DFT results

With MACE-MPA-0 (machine-learned potential), we obtain for tetragonal Ta₂NbRu₃ (space group P4/mmm) a lowest optical phonon frequency at Γ (imaginary shown as negative) of 51.54 cm^-1.

Calculations on hexagonal ordered GaTe₀.₅Se₀.₅ (space group P6̄m2) (-0.8% [11̄00] uniaxial strain) with PBE+D3(BJ) yield a lowest optical phonon frequency at Γ (imaginary shown as negative) of 20.17 cm^-1.

Calculations on tetragonal GeSb₂Se₄ (space group I4̄m2) with PET-OMAD-S (machine-learned potential) yield a lowest optical phonon frequency at Γ (imaginary shown as negative) of -108.4 cm^-1.

With vdW-DF2, we obtain for Cd2SeTe (space group R3m) (-1.5% biaxial strain in the (0001) plane) a lowest optical phonon frequency at Γ (imaginary shown as negative) of 31.41 cm^-1.

Calculations on trigonal ordered Cd₀.₅Hg₀.₅S (space group P3m1) (under biaxial strain of -3.6% in the (101̄0) plane) with Stillinger-Weber (force field) yield a lowest optical phonon frequency at Γ (imaginary shown as negative) of 74.00 cm^-1.

With PBE, we obtain for an ultrathin sheet of GeS a lowest optical phonon frequency at Γ (imaginary shown as negative) of 87.04 cm^-1.

Calculations on zinc-blende ZnS (space group F4̄3m) (+0.8% [111] uniaxial strain) with PBEsol yield a lowest optical phonon frequency at Γ (imaginary shown as negative) of 276.9 cm^-1, a ⟨ε∞⟩ of 6.067, a polarization-averaged long-wavelength refractive index of 2.463 and a refractive index difference ne − no of 0.010. When unstrained ZnS (sphalerite, F-43m) is measured, the electronic permittivity is 5.2. When unstrained ZnS (wurtzite, P63mc) is measured, the size of the birefringence is 0.004 (single crystal, at 1400 nm). When unstrained ZnS (β, cubic, F-43m) is measured, the refractive index is 2.368 (single crystal, at 589 nm).

Calculations on hexagonal WN (space group P6₃mc) (under 8 GPa pressure) with PBE yield a lowest optical phonon frequency at Γ (imaginary shown as negative) of 80.78 cm^-1.

With PET-OMat-S (machine-learned potential), we obtain for trigonal AuCu₂Bi₃ (space group P3̄m1) a lowest optical phonon frequency at Γ (imaginary shown as negative) of 28.52 cm^-1.

Calculations on hexagonal ordered CdS₀.₅Se₀.₅ (space group P6̄m2) (under biaxial strain of +2.4% in the (0001) plane) with PBEsol+D3 yield a lowest optical phonon frequency at Γ (imaginary shown as negative) of 52.52 cm^-1.

Calculations on TlCN2 (space group P63/mmc) with PET-OMAD-S (machine-learned potential) yield a lowest optical phonon frequency at Γ (imaginary shown as negative) of 27.94 cm^-1.

With LDA, we obtain for α-GeTe (space group R3m) (+0.8% biaxial strain in the (11-20) plane) a lowest optical phonon frequency at Γ (imaginary shown as negative) of 87.02 cm^-1.

With SevenNet-0 (machine-learned potential), we obtain for hexagonal Hf₂V (space group P6̄m2) a lowest optical phonon frequency at Γ (imaginary shown as negative) of -79.11 cm^-1.

With PET-OMat-S (machine-learned potential), we obtain for orthorhombic Hf₂PbSi (space group Pmn2₁) a lowest optical phonon frequency at Γ (imaginary shown as negative) of 47.25 cm^-1.

Calculations on tetragonal GdBiV₂O₈ (space group I4̄m2) with MACE-MPA-0 (machine-learned potential) yield a lowest optical phonon frequency at Γ (imaginary shown as negative) of 75.23 cm^-1.

Calculations on orthorhombic Cd₂ZnSe₂Te (space group Immm) with PET-OMat-S (machine-learned potential) yield a lowest optical phonon frequency at Γ (imaginary shown as negative) of -35.27 cm^-1.

With MACE-MPA-0 (machine-learned potential), we obtain for trigonal GeSi₄C₄Sn (space group P3m1) (remark: doubtful: it relaxed to a cell whose proportions differ from the given one's by over 8%) a lowest optical phonon frequency at Γ (imaginary shown as negative) of 56.05 cm^-1.

Calculations on Zn2SiO4 (space group Pbam) with PBEsol yield a lowest optical phonon frequency at Γ (imaginary shown as negative) of 80.95 cm^-1, a ⟨ε∞⟩ of 4.220 and a polarization-averaged long-wavelength refractive index of 2.054. Measurements on Zn2SiO4 (willemite, R-3) find a refractive index of 1.69 (at 589 nm, single value listed).

Calculations on monoclinic Cd₃HgS₃Se (space group Pm) with SevenNet-l3i5 (machine-learned potential) yield a lowest optical phonon frequency at Γ (imaginary shown as negative) of 27.14 cm^-1.

Calculations on a sheet of TaWS4 (+1.5% uniaxial strain in its plane, at right angles to a shortest lattice vector) with PBE yield a lowest optical phonon frequency at Γ (imaginary shown as negative) of 112.7 cm^-1.

Calculations on orthorhombic ordered Si₀.₅Ge₀.₅ (space group Pmma) (under biaxial strain of -1.2% in the (100) plane) with Tersoff (force field) yield a lowest optical phonon frequency at Γ (imaginary shown as negative) of 179.9 cm^-1.

Calculations on cubic perovskite PbHfO₃ with PBE (remark: doubtful) yield a lowest optical phonon frequency at Γ (imaginary shown as negative) of -106.9 cm^-1.

Calculations on cubic SrTiO₃ (space group Pm3̄m) with PBE yield a lowest optical phonon frequency at Γ (imaginary shown as negative) of -130.9 cm^-1 and a ⟨ε∞⟩ of 6.336. Measurements on SrTiO3 (Pm-3m) find an electronic permittivity of 5.1 (cubic perovskite, single crystal, ellipsometry).

Calculations on orthorhombic LiTaO₃ (space group Cmcm) ((100) biaxial strain, ε∥ = -3%, ε⊥ = 0) with PET-OMAD-S (machine-learned potential) yield a lowest optical phonon frequency at Γ (imaginary shown as negative) of 66.88 cm^-1.